Computed values

AM05 run on calcite CaCO3 [R-3c], Cl substituting for O, 1 in 24 finished: calculated largest energy gap near the Fermi level = 2.607 eV, calculated gap between the highest occupied and lowest unoccupied levels = 1.108 eV
PBE0@PBE run on cassiterite (tin dioxide) finished: calculated largest energy gap near the Fermi level = 3.477 eV, calculated gap between the highest occupied and lowest unoccupied levels = 3.477 eV [measured: band gap = 3.8 eV (rutile, powder, UV-vis-NIR diffuse reflectance)]
PBE run on monoclinic ordered GeS₀.₂Te₀.₈ [Cm], (010) surface, 8.3 Å film finished: avg. NN distance r_NN = 2.687 Å, slab thickness d between the centres of the outermost atoms = 6.604 Å, closest atom–atom distance = 2.383 Å
PBE run on rock-salt lead telluride [Fm3̄m], antimony atom occupying a tellurium lattice site, 1 in 16 (remark: doubtful) finished: energy of substitution = 1.25 eV
vdW-DF-cx run on monoclinic iridium palladium copper boride (Ir₂PdCuB₂) [Cc], neutral copper antisite on the boron site (next to 1 Cu, 4 Ir and 2 Pd), 24-atom cell finished: density of states N(E) averaged over approximately E_F ± 0.4 eV = 0.410 states/eV per atom
SevenNet-0 (machine-learned potential) run on trigonal indium gallium aluminum antimonide (In₂Ga₃AlSb₆) [P3m1], neutral aluminum antisite on the indium site (site 1 of 2), 36-atom cell, from the pure elements finished: E_form = -0.20 eV
rev-vdW-DF2 run on monoclinic W₄As₄IBr₃ [Pm] finished: formation energy = 0.02 eV atom⁻¹
PBE run on B1 hafnium nitride finished: bulk elastic modulus = 265 GPa [measured: bulk modulus = 260 GPa]